Computed values

At the HSE06+D3(BJ) level, 4H-SiC in P63mc (at 3 GPa) shows a calculated electronic band gap of 3.2 eV. Measurements on SiC (4H, P63mc) at ambient pressure find a band gap of 3.23 eV (300 K).
At the vdW-DF level, HfZrTi2O8 in #21 shows a calculated electronic band gap of 2.1 eV.
At the PBE0 level, CuAgCl2 in #115 (at a pressure of 4 GPa) shows a calculated electronic band gap of 2.7 eV.
According to WC, CoCuSn2 in #164 (biaxially strained by -0.5% in the (11-20) plane) has a calculated electronic band gap of 0.0 eV.
According to GFN1-xTB (tight binding), a nanosheet of Mo2SeS3 has a calculated electronic band gap of 1.3 eV.
According to PBE+D3(BJ), AgCu5I6 in Pm (+0.75% uniaxial strain along [010]) has a calculated electronic band gap of 1.0 eV.
At the HSE06@PBE level, In3GaSe3S in P3m1 (-1.5% biaxial strain in the (0001) plane) shows a calculated electronic band gap of 1.4 eV.
According to revPBE, Al3GaP4 in #97 (at a pressure of 3 GPa) has a calculated electronic band gap of 0.0 eV.
At the PBEsol level, Co3Ag in #47 (biaxially strained by +3% in the (001) plane) shows a calculated electronic band gap of 0.0 eV.
At the rSCAN level, Ge4S2SeTe in #8 shows a calculated electronic band gap of 0.4 eV.
At the vdW-DF-C09 level, Ti3NbCo12 in Cmmm (at 10 GPa) shows a calculated electronic band gap of 0.0 eV.
At the PBE+D3(BJ) level, MgHg2SeTe2 in #156 (shear strain of +0.75% between the [0001] and [11-20] directions) shows a calculated electronic band gap of 0.0 eV.
At the LAK level, Al2B2N3P in P-6m2 shows a calculated electronic band gap of 0.2 eV.
At the HSE06 level, Fe2SbTe in #187 (uniaxial strain ε = +0.8% along [0001]) shows a calculated electronic band gap of 0.0 eV.
According to HSE06@PBE, Cd2SnGeO6 in #146 has a calculated electronic band gap of 2.6 eV.
According to LAK, Ga2BAs3 in #44 (biaxially strained by -3% in the (010) plane) has a calculated electronic band gap of 0.7 eV.
According to LDA, tetragonal Mo2B in #140 (biaxially strained by +1% in the (001) plane) has a calculated electronic band gap of 0.0 eV. Experiment gives unstrained Mo2B (I4/mcm) a band gap of 0 eV (a metal, no gap).
According to PBE, V6GaSi in #200 has a calculated electronic band gap of 0.0 eV.
At the r2SCAN level, Bi2Te3 in #166 shows a calculated electronic band gap of 0.5 eV. Measurements on Bi2Te3 (R-3m) find a band gap of 0.13 eV (tetradymite-type, 300 K).
At the r2SCAN level, D022 NbPd3 in I4/mmm (-2.4% biaxial strain in the (100) plane) shows a calculated electronic band gap of 0.0 eV.
At the HSE06@PBE level, chalcopyrite MgSiN2 in #122 shows a calculated electronic band gap of 4.8 eV. In the lab, MgSiN2 (Pna21) shows a band gap of 5.6 eV (X-ray emission and absorption).
At the r2SCAN level, TiO2 (anatase) (biaxially strained by +2.4% in the (001) plane) shows a calculated electronic band gap of 2.3 eV. As measured, unstrained TiO2 (anatase, I41/amd) has a band gap of 3.2 eV (bulk value).
At the PBE level, Pb3Sn3STe5 in #47 (uniaxial strain ε = +0.75% along [001]) shows a calculated electronic band gap of 0.0 eV.
According to PBEsol, CsGeI2Br in #47 (uniaxial strain ε = +2% along [100]) has a calculated electronic band gap of 1.4 eV.